Simulation summary

At the DFT-PBEsol level, Ni2ZrAl in Fm-3m shows a spin magnetic moment of Ni of 0.00 μ_B.
At the BLYP level, PrNi5 in #191 (remark: 4f moments left out) shows a spin magnetic moment of Ni of 0.37 μ_B.
According to r²SCAN+D3, Heusler Ni2VGa has a spin magnetic moment of Ni of 0.00 μ_B and a spin magnetic moment of V of 0.00 μ_B.
According to revPBE+D3, millerite (nickel sulphide) (remark: D3 may have made this false) has a spin magnetic moment of Ni of 0.00 μ_B. In the lab, NiS (P63/mmc) shows an ordered moment of 1.5 μB (for Ni, just below the first-order magnetic transition).
According to BEEF-vdW, barium nickel tungstate in #225 has a spin magnetic moment of Ni of 1.59 μ_B. As measured, it has an ordered moment of 2.3 μB (perovskite, for Ni, neutron diffraction).
According to r²SCAN+rVV10, pyrite-type nickel disulphide in #205 has a spin magnetic moment of Ni of 1.29 μ_B. When it is measured, the ordered moment is 1.17 μB (for Ni, 4.2 K, neutron powder diffraction).
According to r²SCAN+D4, Heusler Ni2TiGa in Fm-3m has a spin magnetic moment of Ni of 0.00 μ_B and a spin magnetic moment of Ti of 0.00 μ_B.
At the MS2 level, L21 Ni2MnGa shows a spin magnetic moment of Ni of 0.73 μ_B and a spin magnetic moment of Mn of 3.57 μ_B. In the lab, it shows an ordered moment of 0.24 μB (L2_1, for Ni, extrapolated to 0 K, polarised neutron scattering) and an ordered moment of 3.84 μB (L2_1 austenite, for Mn, neutron diffraction).
According to DFT (LDA), lithium nickel phosphate in #62 has a spin magnetic moment of Ni of 1.45 μ_B. Experimentally, LiNiPO4 (Pnma) has an ordered moment of 2.2 μB (olivine, for Ni).
At the r²SCAN+rVV10 level, calcite-type nickelous carbonate shows a spin magnetic moment of Ni of 1.66 μ_B. Measurements on NiCO3 (R-3c) find an ordered moment of 1.9 μB (for Ni, at 4.5 K, by neutron diffraction, on a powder).
According to r²SCAN+D4, Nd3Ni13B2 in #191 (remark: 4f moments left out) has a spin magnetic moment of Ni of 0.48 μ_B.
According to r²SCAN+U, bunsenite (nickelous oxide) has a spin magnetic moment of Ni of 1.66 μ_B. Measurements on it find an ordered moment of 1.77 μB (rocksalt (cubic), antiferromagnetic, for Ni).
At the HSE06+D3 level, columbite-type nickel(II) niobate (remark: D3 may have made this false) shows a spin magnetic moment of Ni of 1.71 μ_B.
According to optB88-vdW, dinickel orthosilicate spinel has a spin magnetic moment of Ni of 1.55 μ_B. Measurements on Ni2SiO4 (Pnma) find an ordered moment of 2.08 μB (for Ni, the larger of two sites' moments, at 2 K, by neutron diffraction, on a powder).
According to LAK, LaNi12B6 in Cmc21 has a spin magnetic moment of Ni of 0.00 μ_B.
According to BLYP, gamma-Ni31Si12 has a spin magnetic moment of Ni of 0.00 μ_B.